Calculated properties

Compound & Space group & Case & experiment & Method & Remark & Result \\
\hline
rhombohedral GeSiCSn & #160 & - & - & DFT (LDA) & - & volume per atom 17.7 Å3/atom \\
cubic TiMn2Ga & #225 & (001)-plane biaxial strain: +1.2% & - & DFT-PBEsol & doubtful & lowest q = 0 optical phonon frequency ν_opt (minus sign if imaginary) 208.1 cm^-1 \\
LiCdPTe4 & I-4 & -1.6% uniaxial strain along [110] & - & DFT-PBEsol & - & calculated direct gap Eg,dir 0.964 eV \\
SiO2 & Ama2 & - & SiO2 (rutile (stishovite), P42/mnm): highest zone-centre phonon = 967 cm⁻¹ (Raman scattering) & DFT-r2SCAN & without LO-TO splitting & maximum zone-center phonon frequency (no LO-TO splitting) 1217 cm^-1 \\
monoclinic ordered Ba1.5Sr0.5Ag2S3 & #8 & - & - & DFT-HSE06 & - & average distance from the S site to the atoms in its nearest-neighbour shell 2.807 angstrom \\
tetragonal CsAgMgTe2 & #119 & - & - & DFT-r2SCAN & - & mh* (harmonic average over directions) 0.538 m₀ \\
orthorhombic Y3PS2 & #71 & - & - & DFT-HSE06 & - & compression modulus 96 GPa \\
tetragonal HfGeSe4 & #88 & +1.2% axial strain in the [100] direction & - & DFT-PBEsol & - & N(E) within ~0.4 eV of EF 0.290 states/eV per atom; energy relative to the unstrained structure 0.879 meV atom⁻¹; applied uniaxial stress (σ > 0 for tension) 1.008 GPa \\
B4N3P & Cm & - & - & DFT-HSE06 & - & electron band mass 0.35 m₀ \\
tetragonal lead disulfide (PbS2) & #140 & +1.2% axial strain in the [100] direction & - & DFT (LDA) & - & energy relative to the unstrained structure 0.392 meV atom⁻¹; applied uniaxial stress (σ > 0 for tension) 0.478 GPa \\
orthorhombic W2Co3Al & #65 & at the lattice parameters of Ti2Co3Al & - & DFT-PBEsol & - & magnetic moment per atom 0.11 μ_B/atom \\
Hf2C & P42/mnm & - & - & DFT-r2SCAN & - & volume per atom 16.3 Å3/atom \\
RuCuZn2 & P4/mmm & - & - & MACE-MPA-0 (machine-learned potential) & - & elastic modulus C44 109.0 GPa; Poisson's ratio (Voigt–Reuss–Hill average) 0.323; polycrystalline P-wave velocity 5.028 km/s; aggregate shear-wave velocity VS 2.573 km/s; θD from elastic constants 361.7 K \\
orthorhombic K2Li4BiSb & #25 & -1.5% axial strain in the [001] direction & - & DFT-PBEsol & - & lowest q = 0 optical phonon frequency ν_opt (minus sign if imaginary) 62.67 cm^-1 \\
orthorhombic HfNb5 & #65 & - & - & DFT-r2SCAN & - & calculated Eg 0.00 eV \\
rhombohedral Hf2W3Mn & #166 & at the lattice parameters of Hf2Cr3Mn & - & DFT-r2SCAN & - & N(E) within ~0.2 eV of EF 0.536 states/eV per atom \\
rhombohedral PdPtH6 & #148 & - & - & TM & - & volume per atom 7.8 Å3/atom \\
tetragonal Zr5Ru3 & #123 & -2.25% axial strain in the [110] direction & - & r2SCAN+SOC & - & volume per atom 18.5 Å3/atom \\
BiSbSTe2 & C2/m & - & - & r2SCAN+D3(BJ) & - & volume per atom 31.2 Å3/atom \\
1T-stannic selenide & #164 & (0001)-plane biaxial strain: +1.5% & - & rev-vdW-DF2 & - & energy relative to the unstrained structure 3.622 meV atom⁻¹; average in-plane stress (tensile positive) 1.441 GPa \\
orthorhombic InAlBAs3 & #31 & - & - & PET-OMAD-S (machine-learned potential) & - & θD from elastic constants 338.6 K \\
trigonal CuIn2SnBi & #156 & - & - & optB88-vdW & - & lowest q = 0 optical phonon frequency ν_opt (minus sign if imaginary) 43.55 cm^-1 \\
orthorhombic YScN2 & #65 & - & - & DFT-HSE06 & - & volume per atom 13.0 Å3/atom \\
Na2HgSiS3Se & Cm & - & - & PBEsol+D3 & - & volume per atom 22.2 Å3/atom \\